When tetragonal Mn₄FeIr₃ (space group I4/mmm, #139) is calculated with GGA-PBEsol, the isotropic aggregate V_S is 2.684 km/s and the Debye temperature from elastic constants is 382.6 K.

When tetragonal LaCoPtSi₂ (space group P4/nmm, #129) is calculated with PBEsol+SOC, the magnetization M is 0.10 μ_B/atom.

When orthorhombic Fe₄Ni₃Pt₂ (space group Imm2, #44) is calculated with GGA-PBEsol, the average DOS within approximately ±0.2 eV of the Fermi level is 1.000 states/eV per atom, the spin polarization around the Fermi energy is -60.48 % and the maximum local spin moment is 2.771 μB.

We ran PET-OMAD-S (machine-learned potential) on AgAlTiSe4 (space group I-4) and found that its lowest Γ-point phonon frequency excluding acoustic modes (imaginary reported as negative) is 38.56 cm⁻¹.

When rhombohedral AlB₄NP₄ (space group R3m, #160) is calculated with HSE06, the average DOS within approximately ±0.2 eV of the Fermi level is 0.118 states/eV per atom.

We ran rSCAN on LiIn2Se3I (space group Cm) (remark: doubtful) and found that its hole eff. mass (directional harmonic avg.) is 0.605 m_0.

When monoclinic La₂Mo₂Al₂C (space group C2/m, #12) is calculated with BLYP, the average DOS within approximately ±0.2 eV of the Fermi level is 0.768 states/eV per atom.

We ran SCAN+rVV10 on Na2Bi2O2SSe (space group Cm) (remark: doubtful: it includes the strain energy of another functional's geometry) and found that its E_form is -1.00 eV atom⁻¹.

When orthorhombic cesium arsenate (Cs₃AsO₄) (space group Imm2, #44) is calculated with MACE-MPA-0+D3(BJ) (machine-learned potential), the bulk modulus K is 25 GPa.

Experimentally, NdRh3B (Pm-3m) has a saturation moment per atom of 0.46 μB (polycrystal, magnetization at 2 K in 120 kOe). When perovskite-type NdRh₃B is calculated with WC, the magnetization M is 0.50 μ_B/atom.

We ran HSE06 on tetragonal Al₃B₂P₅ (space group I4̄m2, #119) (keeping the Al₃B₂As₅ lattice) and found that its mean nearest-neighbour (NN) spacing is 2.286 Å and its average P-site bond length (4 nearest neighbors) is 2.311 Å.

When C6H6N2O2Se (space group P-1) is calculated with rVV10, the E_form is -0.19 eV atom⁻¹.

We ran BEEF-vdW on monoclinic AgCuZn₄ (space group C2/m, #12) (remark: doubtful: it relaxed to a cell whose proportions differ from the given one's by over 8%) and found that its V/N is 15.2 A^3/atom.

We ran CHGNet 0.3.0 (machine-learned potential) on RuGaCl6 (space group R-3) (-3% biaxial strain in the (0001) plane) and found that its E_strained − E_unstrained is 3.734 meV per atom and its mean in-plane stress (negative in compression) is -1.016 GPa.

As measured, SrCu2O3 (Cmmm) has a = 3.93 Å (290 K, powder X-ray diffraction, on the paper's own axes). We ran r²SCAN on SrCu2O3 (space group Cmmm) (-1.5% uniaxial strain along [001]) and found that its unit-cell edge length a is 3.935 Å, its cell length b is 11.53 Å, its c lattice constant is 3.463 Å, its crystallographic density D_x is 5.555 g/cm^3, its mean nearest-neighbour (NN) spacing is 2.017 Å and its distance from copper to the closest atom in its first coordination shell is 1.894 Å.

We ran LDA on 1T-Gd₂CCl₂ and found that its maximum local spin moment is 6.934 μB.